Simulation summary

cubic Zn$_{3}$As$_{2}$ (Pn$\bar{3}$m, No. 224) was studied in r2SCAN, where its electronic density of states near the Fermi level (within about 0.2 eV) equals 0.121 states/eV per atom.

Within r2SCAN, tetragonal WO3 (P4/ncc) (+3.6% biaxial strain in the (001) plane) is found to have a lattice parameter a of 5.408 Å, a lattice parameter c of 7.804 Å, a density of 6.746 g cm⁻³, an average nearest-neighbor distance of 1.838 Å, a shortest W–neighbor distance in the first coordination shell of 1.752 Å and a largest W–ligand distance in the first coordination shell of 1.924 Å. When unstrained WO3 (P4/ncc) is measured, a = 5.288, c = 7.863 Å (diffraction). When unstrained WO3 (monoclinic, P21/c) is measured, the density is 7.2 g/cm³.